tetragonal LiBO2 | r²SCAN+rVV10 | lattice thermal conductivity along the a axis at room temperature from the Boltzmann transport equation with r2SCAN 36.10 W/(m K) | r2SCAN lattice thermal conductivity κL in the b direction at room temperature from the phonon Boltzmann equation 36.10 W/(m K) | c-axis κ_lat at room temperature from first-principles Boltzmann transport (r²SCAN) 39.54 W/(m K) | phonon mean free path at which the normalized cumulative κL reaches 0.5 (BTE with r2SCAN, T = 300 K) 74.8 nm | direction-averaged phonon thermal conductivity of the isotopically pure crystal at room temperature from the Boltzmann transport equation with r2SCAN 38.53 W/(m K) | four-phonon scattering fraction for heat-carrying modes at room temperature from the Boltzmann transport equation with r2SCAN 4.0 %
1T-HfS2 (P-3m1) | r²SCAN+D4 | lattice thermal conductivity along the a axis at room temperature from the Boltzmann transport equation with r2SCAN 18.57 W/(m K) | r2SCAN lattice thermal conductivity κL in the b direction at room temperature from the phonon Boltzmann equation 18.57 W/(m K) | c-axis κ_lat at room temperature from first-principles Boltzmann transport (r²SCAN) 1.97 W/(m K) | four-phonon scattering fraction for heat-carrying modes at room temperature from the Boltzmann transport equation with r2SCAN 7.1 % | phonon mean free path at which the normalized cumulative κL reaches 0.5 (BTE with r2SCAN, T = 300 K) 84.0 nm | direction-averaged phonon thermal conductivity of the isotopically pure crystal at room temperature from the Boltzmann transport equation with r2SCAN 13.12 W/(m K)
monoclinic GaPrTe2 (P2_1/m) | r²SCAN+rVV10 | lattice thermal conductivity along the a axis at room temperature from the Boltzmann transport equation with r2SCAN 1.15 W/(m K) | r2SCAN lattice thermal conductivity κL in the b direction at room temperature from the phonon Boltzmann equation 1.04 W/(m K) | c-axis κ_lat at room temperature from first-principles Boltzmann transport (r²SCAN) 1.22 W/(m K) | phonon mean free path at which the normalized cumulative κL reaches 0.5 (BTE with r2SCAN, T = 300 K) 32.9 nm | direction-averaged phonon thermal conductivity of the isotopically pure crystal at room temperature from the Boltzmann transport equation with r2SCAN 1.14 W/(m K) | four-phonon scattering fraction for heat-carrying modes at room temperature from the Boltzmann transport equation with r2SCAN 22.1 %
tetragonal SnGaAgSe4 (I-4) | DFT-r2SCAN | lattice thermal conductivity along the a axis at room temperature from the Boltzmann transport equation with r2SCAN 2.01 W/(m K) | r2SCAN lattice thermal conductivity κL in the b direction at room temperature from the phonon Boltzmann equation 2.01 W/(m K) | c-axis κ_lat at room temperature from first-principles Boltzmann transport (r²SCAN) 2.25 W/(m K) | phonon mean free path at which the normalized cumulative κL reaches 0.5 (BTE with r2SCAN, T = 300 K) 69.2 nm | direction-averaged phonon thermal conductivity of the isotopically pure crystal at room temperature from the Boltzmann transport equation with r2SCAN 2.11 W/(m K) | four-phonon scattering fraction for heat-carrying modes at room temperature from the Boltzmann transport equation with r2SCAN 20.4 %
triclinic TiHfO4 (P-1) | DFT-r2SCAN | lattice thermal conductivity along the a axis at room temperature from the Boltzmann transport equation with r2SCAN 5.72 W/(m K) | r2SCAN lattice thermal conductivity κL in the b direction at room temperature from the phonon Boltzmann equation 6.02 W/(m K) | c-axis κ_lat at room temperature from first-principles Boltzmann transport (r²SCAN) 4.36 W/(m K) | phonon mean free path at which the normalized cumulative κL reaches 0.5 (BTE with r2SCAN, T = 300 K) 25.3 nm | direction-averaged phonon thermal conductivity of the isotopically pure crystal at room temperature from the Boltzmann transport equation with r2SCAN 5.41 W/(m K) | four-phonon scattering fraction for heat-carrying modes at room temperature from the Boltzmann transport equation with r2SCAN 4.0 %
monoclinic Cu3AsSe2S2 (C2) | DFT-r2SCAN (remark: without scattering by electrons) | lattice thermal conductivity along the a axis at room temperature from the Boltzmann transport equation with r2SCAN 3.55 W/(m K) | r2SCAN lattice thermal conductivity κL in the b direction at room temperature from the phonon Boltzmann equation 3.59 W/(m K) | c-axis κ_lat at room temperature from first-principles Boltzmann transport (r²SCAN) 3.78 W/(m K) | direction-averaged phonon thermal conductivity of the isotopically pure crystal at room temperature from the Boltzmann transport equation with r2SCAN 3.63 W/(m K) | r2SCAN-BTE phonon thermal conductivity at room temperature, maximised over all directions 3.78 W/(m K)
chalcopyrite ZnSnP2 (I-42d) | r²SCAN+rVV10 | lattice thermal conductivity along the a axis at room temperature from the Boltzmann transport equation with r2SCAN 39.99 W/(m K) | r2SCAN lattice thermal conductivity κL in the b direction at room temperature from the phonon Boltzmann equation 39.99 W/(m K) | c-axis κ_lat at room temperature from first-principles Boltzmann transport (r²SCAN) 41.13 W/(m K) | phonon mean free path at which the normalized cumulative κL reaches 0.5 (BTE with r2SCAN, T = 300 K) 440.4 nm | direction-averaged phonon thermal conductivity of the isotopically pure crystal at room temperature from the Boltzmann transport equation with r2SCAN 46.51 W/(m K) | four-phonon scattering fraction for heat-carrying modes at room temperature from the Boltzmann transport equation with r2SCAN 16.0 %; vs measured: thermal conductivity = 4.2 W/(m K) (polycrystal, 300 K, flash thermal diffusivity)
Mg2SnSiAs4 (I-4) | DFT-r2SCAN | lattice thermal conductivity along the a axis at room temperature from the Boltzmann transport equation with r2SCAN 14.23 W/(m K) | r2SCAN lattice thermal conductivity κL in the b direction at room temperature from the phonon Boltzmann equation 14.23 W/(m K) | c-axis κ_lat at room temperature from first-principles Boltzmann transport (r²SCAN) 14.31 W/(m K) | phonon mean free path at which the normalized cumulative κL reaches 0.5 (BTE with r2SCAN, T = 300 K) 223.1 nm | direction-averaged phonon thermal conductivity of the isotopically pure crystal at room temperature from the Boltzmann transport equation with r2SCAN 14.56 W/(m K) | four-phonon scattering fraction for heat-carrying modes at room temperature from the Boltzmann transport equation with r2SCAN 8.7 %
Ba2MnTe3 (Pnma) | r²SCAN+rVV10 (remark: without scattering by spins) | lattice thermal conductivity along the a axis at room temperature from the Boltzmann transport equation with r2SCAN 1.18 W/(m K) | r2SCAN lattice thermal conductivity κL in the b direction at room temperature from the phonon Boltzmann equation 1.86 W/(m K) | c-axis κ_lat at room temperature from first-principles Boltzmann transport (r²SCAN) 1.08 W/(m K) | direction-averaged phonon thermal conductivity of the isotopically pure crystal at room temperature from the Boltzmann transport equation with r2SCAN 1.39 W/(m K) | r2SCAN-BTE phonon thermal conductivity at room temperature, maximised over all directions 1.86 W/(m K)
Ca4ZrTi3Ge4O20 (P-1) | DFT-r2SCAN | lattice thermal conductivity along the a axis at room temperature from the Boltzmann transport equation with r2SCAN 2.56 W/(m K) | r2SCAN lattice thermal conductivity κL in the b direction at room temperature from the phonon Boltzmann equation 3.16 W/(m K) | c-axis κ_lat at room temperature from first-principles Boltzmann transport (r²SCAN) 2.74 W/(m K) | phonon mean free path at which the normalized cumulative κL reaches 0.5 (BTE with r2SCAN, T = 300 K) 13.2 nm | direction-averaged phonon thermal conductivity of the isotopically pure crystal at room temperature from the Boltzmann transport equation with r2SCAN 2.79 W/(m K) | four-phonon scattering fraction for heat-carrying modes at room temperature from the Boltzmann transport equation with r2SCAN 13.1 %
tetragonal Be2BaP2 (I4/mmm) | r²SCAN+rVV10 | lattice thermal conductivity along the a axis at room temperature from the Boltzmann transport equation with r2SCAN 10.19 W/(m K) | r2SCAN lattice thermal conductivity κL in the b direction at room temperature from the phonon Boltzmann equation 10.19 W/(m K) | c-axis κ_lat at room temperature from first-principles Boltzmann transport (r²SCAN) 6.33 W/(m K) | phonon mean free path at which the normalized cumulative κL reaches 0.5 (BTE with r2SCAN, T = 300 K) 11.2 nm | direction-averaged phonon thermal conductivity of the isotopically pure crystal at room temperature from the Boltzmann transport equation with r2SCAN 8.94 W/(m K) | four-phonon scattering fraction for heat-carrying modes at room temperature from the Boltzmann transport equation with r2SCAN 11.0 %
monoclinic V3BaO8 (P2_1/m) | DFT-r2SCAN (remark: without scattering by spins) | lattice thermal conductivity along the a axis at room temperature from the Boltzmann transport equation with r2SCAN 1.31 W/(m K) | r2SCAN lattice thermal conductivity κL in the b direction at room temperature from the phonon Boltzmann equation 2.10 W/(m K) | c-axis κ_lat at room temperature from first-principles Boltzmann transport (r²SCAN) 0.93 W/(m K) | direction-averaged phonon thermal conductivity of the isotopically pure crystal at room temperature from the Boltzmann transport equation with r2SCAN 1.44 W/(m K) | r2SCAN-BTE phonon thermal conductivity at room temperature, maximised over all directions 2.10 W/(m K)